Computed values

SnSi2O6 [C2] by mBJ -> calculated Eg^dir 5.622 eV
MoWTe4, sheet, +1.5% biaxial strain in its plane by WC -> calculated Eg^dir 1.089 eV
AgAuF4 [I4/mcm], (001) plane strained biaxially by -2% by DFT (r2SCAN) -> calculated Eg^dir 1.069 eV
GeSiO4 [P2], uniaxially strained by -0.5% along [001] by DFT (r2SCAN) -> calculated Eg^dir 5.152 eV
SnSiC2 [P63mc], on the lattice of PbSiC2 by DFT (LDA) -> calculated Eg^dir 1.938 eV
GaP [R-3m] by DFT (LDA) -> calculated Eg^dir 1.118 eV; vs measured: GaP (F-43m): smallest direct gap = 2.88 eV (0 K, optical absorption)
ScN [P63/mmc], at 10 GPa by revPBE -> calculated Eg^dir 1.160 eV; vs measured: ScN (rock-salt, Fm-3m) at ambient pressure: smallest direct gap = 2.1 eV
Sc2InGaO6 [R3], uniaxially strained by +3% along [1-100] by DFT (PBEsol) -> calculated Eg^dir 3.171 eV
ScIn2YN4 [P3m1] by DFT (r2SCAN) -> calculated Eg^dir 1.193 eV
cubic BaTiO3, (110) plane strained biaxially by -3% by hybrid DFT (HSE06) -> calculated Eg^dir 2.936 eV; vs measured: unstrained BaTiO3 (Pm-3m): band gap = 3.41 eV (thermal gap from high-temperature equilibrium conductivity (above 600 C), conductivity minimum vs PO2)
Pb2SnO3 [P21/m], uniaxially strained by -3.6% along [100] by HSE06@PBE -> calculated Eg^dir 2.670 eV
CdSnO2 [P4mm] by r²SCAN+D3(BJ) -> calculated Eg^dir 1.228 eV
FeSi-type RuSi [P213] by hybrid DFT (HSE06) -> calculated Eg^dir 0.956 eV; vs measured: band gap = 0.26 eV (electrical transport)
MgCd4ZnTe6 [Cm] by GLLB-SC -> calculated Eg^dir 1.711 eV
HfGeO4 [Pnc2] by HSE03 -> calculated Eg^dir 4.468 eV
SnGeSb4Te8 [Cm] by PBEsol0 (remark: doubtful: the step to a band edge, which was taken from another method's bands, may not hold here) -> calculated Eg^dir 1.108 eV